Computed values

Q: What does PBEsol give for orthorhombic tridymite (silicon dioxide) in C2221?
A: The lowest optical phonon at the zone centre (negative if imaginary) is 43.92 cm⁻¹ and the mean electronic relative permittivity is 2.215.
In the lab, SiO2 (phase not stated) shows an electronic permittivity of 2.3 (from n squared).

Q: What does SevenNet-0 (machine-learned potential) give for orthorhombic WTi2VO8 in C222 (+3.6% uniaxial strain along [010]) (remark: doubtful: it relaxed to a cell whose proportions differ from the given one's by over 8%)?
A: The volume is 12.5 Å³/atom.

Q: What does optB86b-vdW give for orthorhombic CdInAlO4 in Imma (+3% biaxial strain in the (001) plane)?
A: The hole mass (harmonic mean over directions) is 1.368 m_e.

Q: What does PBEsol give for hexagonal thallium metal (Tl) in P63/mmc?
A: The lattice constant a is 3.493 Å, the lattice constant c is 5.423 Å, the density is 11.84 g/cm³, the mean distance to the nearest neighbour is 3.379 Å and the shortest distance from Tl to another atom is 3.379 Å.
In experiments on it, a = 3.46, c = 5.53 Å (hexagonal) and the density is 11.85 g/cm³ (hcp, 298 K).

Task: estimate the HSEsol result for orthorhombic GeSi2O6 in C222 (+1.5% uniaxial strain along [010], other dimensions held).
Answer: computed band gap 6.04 eV

Task: estimate the PBE result for cubic Y3ScRh4 in Im-3m (remark: without LO-TO splitting).
Answer: top optical phonon 199 cm-1

Q: What does PBEsol give for gupeiite (triiron silicide)?
A: The net moment is 1.20 μB/atom.
When Fe3Si (Fm-3m) is measured, the saturation moment per atom is 1.2 μB (DO3, extrapolated to 0 K).

Q: What does r2SCAN give for trigonal InAuPdSn in P3m1 (remark: doubtful: it includes the strain energy of another functional's geometry)?
A: The energy of formation is -0.37 eV/atom.

Q: What does LDA give for antifluorite disodium selenide in Fm-3m?
A: The Poisson's ratio (Hill average) is 0.257, the longitudinal speed of sound in a polycrystal is 4.249 km/s, the transverse speed of sound in a polycrystal is 2.430 km/s and the elastic Debye temperature is 276.6 K.

Q: What does PBEsol give for monoclinic LiCo2GaO4 in C2/m?
A: The volume is 9.4 Å³/atom.

Q: What does PET-MAD-S 1.6 (machine-learned potential) give for hexagonal zinc(II) selenide (ZnSe) in P63mc (on the lattice of ZnS)?
A: The elastic constant C44 is 20.46 GPa.

Task: estimate the PBEsol result for orthorhombic HfTiW2Mo2 in Imm2 (-2% biaxial strain in the (001) plane).
Answer: volume 16.9 Å³/atom

Task: estimate the PET-MAD-S 1.6 (machine-learned potential) result for cubic Mg4Te3Se in P-43m.
Answer: energy of formation -1.17 eV/atom

Q: What does LDA give for orthorhombic ThCdSe3 in Cmcm?
A: The mean electron mass is 0.19 m_e.

Q: What does PBE give for monoclinic Mn2Fe3Ni5 in P2/m (+1.5% biaxial strain in the (001) plane)?
A: The density of states within about 0.2 eV of the Fermi level is 0.729 states/eV per atom, the spin polarisation near the Fermi level is -41.96 %, the largest spin moment on one atom is 3.357 μB, the energy relative to the unstrained cell is 4.216 meV/atom and the mean in-plane stress, positive in tension is 3.651 GPa.

Task: estimate the PBEsol result for Li8PbO6 in R-3 (at 2.5 GPa).
Answer: computed smallest direct gap 2.820 eV

Task: estimate the PBEsol result for hexagonal MoNi in P-6m2.
Answer: density 9.886 g/cm³, mean distance to the nearest neighbour 2.619 Å, lattice constant a 2.659 Å, lattice constant c 4.243 Å and mean distance from the Mo site to its 12 nearest neighbours 2.639 Å

Q: What does HSEsol give for Sn3Si7 in R3m (-2.4% biaxial strain in the (0001) plane, other dimensions held)?
A: The computed smallest direct gap is 0.927 eV.

Task: estimate the PBE result for trigonal NbMo7N8 in P3m1 (-1% uniaxial strain along [0001]).
Answer: volume 10.2 Å³/atom

Q: What does PBEsol give for elemental gallium-I (-0.8% uniaxial strain along [010])?
A: The lattice constant a is 4.508 Å, the lattice constant b is 7.585 Å, the lattice constant c is 4.519 Å, the density is 5.994 g/cm³, the mean distance to the nearest neighbour is 2.488 Å and the shortest distance from Ga to its first shell of neighbours is 2.488 Å.
When Ga (Cmce) is measured, a = 4.523, b = 7.661, c = 4.524 Å (diffraction, on the paper's own axes). When unstrained Ga (complex, Cmce) is measured, the density is 5.91 g/cm³ (298 K).

Task: estimate the GW (G0W0@PBE) result for rutile MgF2 in P42/mnm (+1% biaxial strain in the (001) plane).
Answer: computed smallest direct gap 11.30 eV
Experimentally, unstrained MgF2 (P42/mnm) has a band gap of 12.0 eV.

Task: estimate the PBEsol result for tetragonal MgZnO2 in P4/mmm (-3% uniaxial strain along [110]).
Answer: lowest optical phonon at the zone centre (negative if imaginary) 166.8 cm⁻¹ and mean electronic relative permittivity 4.238

Task: estimate the MACE-MPA-0+D3(BJ) (machine-learned potential) result for zinc-blende GaSb in F-43m.
Answer: volume 28.7 Å³/atom

Q: What does PBEsol give for monoclinic In3Ga2As2Sb3 in Cm (+0.75% uniaxial strain along [100])?
A: The longest distance from As to its first shell of neighbours is 2.658 Å and the mean transverse strain is -0.175 %.